- NbRuSi (niobium ruthenium silicide) [I4mm, tetragonal]: HSE06 computed energy band gap 0.00 eV; vs lab value: NbRuSi (TiFeSi type, oI36, Ima2): band gap = 0 eV (a metal, no gap)
- ScTiCo2 intermetallic [I4/mmm, tetragonal]: rev-vdW-DF2 computed energy band gap 0.00 eV
- Ca5NbO6 (calcium niobium oxide) [C2/m, monoclinic], [100] axis strained by +2.4%, remaining dimensions unchanged: PBEsol computed energy band gap 0.00 eV
- InGaS2 (indium gallium sulfide) [Pmn21, orthorhombic]: PBEsol computed energy band gap 1.26 eV
- MoNi5 intermetallic [P-62m, hexagonal]: r2SCAN computed energy band gap 0.00 eV
- RbSnSb (rubidium tin antimonide) [P3m1, trigonal]: M06-SX computed energy band gap 0.46 eV
- RbBrCl2 [R-3m], on the lattice of CsBrCl2: PBE0 computed energy band gap 4.51 eV
- BaGa2Se4 (barium gallium selenide) [Cccm, orthorhombic]: HSE06 computed energy band gap 2.88 eV
- SrSiO3 [Pm-3m, cubic], under uniaxial strain of -0.8% in the [110] direction: AM05 computed energy band gap 2.88 eV
- Mg2ClI3 [Pm]: CAM-B3LYP computed energy band gap 7.16 eV
- SrZnOTe [P63mc, hexagonal], (10-10) in-plane biaxial strain of +0.75%: HSE06 computed energy band gap 2.80 eV
- Cs2LiAlF6 (cesium lithium aluminum fluoride) [P-3m1, trigonal], lattice parameters set to Cs2LiRhF6 values: TM computed energy band gap 7.20 eV
- Zn5S2Se3 [Imm2], +1.2% uniaxial strain along [010]: HSE06 computed energy band gap 2.64 eV; vs lab value: ZnS0.4Se0.6 (alloy, F-43m): band gap = 2.83 eV (film, optical transmittance)
- GaAlAs2 (gallium aluminum arsenide) [P3m1, trigonal]: PBEsol computed energy band gap 0.69 eV
- AuCd-type NbPt, shear strain of +5.4% between the [010] and [001] directions: r2SCAN computed energy band gap 0.00 eV; vs lab value: unstrained NbPt (phase not stated): band gap = 0 eV (a metal, no gap)
- Ti6ZnSb2 [P-62m]: HSE06 computed energy band gap 0.00 eV